DFT results

MnGa₂Al₆ (P6̄2m, no. 189), +1% uniaxial strain along [0001] / hybrid DFT (HSE06) / average volume per atom: 15.6 A^3/atom
Na2AlH5 (P4/mmm), +3.6% biaxial strain in the (110) plane, other dimensions held / HSE06+BSE / median of the optical transition energies: 5.264 eV
YSb (P4/mmm) / OFR2 / average volume per atom: 26.7 A^3/atom; vs measured: YSb (Fm-3m): volume = 29.28 Å³/atom (diffraction)
K₂UBr₆ (Fm3̄m, no. 225) / PET-OMat-S (machine-learned potential) (remark: without LO-TO splitting) / highest-frequency Γ mode without LO–TO splitting: 184 cm^-1
TlYbF₃ (Pm3̄m, no. 221) / DFT (PBEsol) (remark: 4f levels left out) / calculated bandgap energy: 4.22 eV
CuPdCo2O4 (P2/m) / TM / electronic density of states near the Fermi level (within about 0.2 eV): 0.261 states/eV per atom
Ba4Mg4AlGa3 (I4mm), +1.5% uniaxial strain along [110] / DFT (r2SCAN) / mean transverse strain ε_trans: -0.368 %
C10H8As3O6Ta (C2) / HSE06+D3 / average volume per atom: 14.0 A^3/atom